{"compound": "InCu₂Ca", "space_group": "Pmma, orthorhombic", "method": "HSE12s", "V/N [Å³/atom]": 20.1}
{"compound": "PdRuAs", "space_group": "F4̄3m, cubic", "method": "r2SCAN", "V/N [Å³/atom]": 15.8}
{"compound": "Ba2SrO3", "space_group": "Cmcm", "system": "at 1.5 GPa", "method": "PET-OMat-S (machine-learned potential)", "V/N [Å³/atom]": 19.7}
{"compound": "Ga₂InBP₄", "space_group": "Pm, monoclinic", "method": "GFN1-xTB (tight binding)", "V/N [Å³/atom]": 20.6}
{"compound": "CuAuCdSiTe4", "space_group": "I-4", "method": "SCAN+rVV10", "V/N [Å³/atom]": 28.3}
{"compound": "Al₆Zn₃ZrHf₂", "space_group": "C2/m, monoclinic", "method": "PET-MAD-S 1.6 (machine-learned potential)", "V/N [Å³/atom]": 16.4}
{"compound": "In₇Sb₂", "space_group": "P3̄1m, trigonal", "method": "vdW-DF-C09", "V/N [Å³/atom]": 27.0}
{"compound": "ScSe", "space_group": "P6₃/mmc, hexagonal", "measured": "ScSe (Fm-3m): volume 20.09 Å³/atom (diffraction)", "method": "r2SCAN", "V/N [Å³/atom]": 20.7}
{"compound": "Sn₂HfS₄Se₂", "space_group": "Cm, monoclinic", "method": "rVV10", "V/N [Å³/atom]": 24.8}
{"compound": "NiTi₂", "space_group": "I4/mmm, tetragonal", "system": "+1.2% (001) biaxial strain", "measured": "unstrained NiTi2 (Fd-3m): volume 15.11 Å³/atom (diffraction)", "method": "EAM (force field)", "V/N [Å³/atom]": 15.4}
{"compound": "Ti3IrAgIn3", "space_group": "P-6", "method": "PET-MAD-S 1.6 (machine-learned potential)", "V/N [Å³/atom]": 18.4}
{"compound": "SiC", "space_group": "C2/m, monoclinic", "measured": "SiC (R3m): volume 10.33 Å³/atom (diffraction)", "method": "PET-MAD-S 1.6 (machine-learned potential)", "V/N [Å³/atom]": 10.6}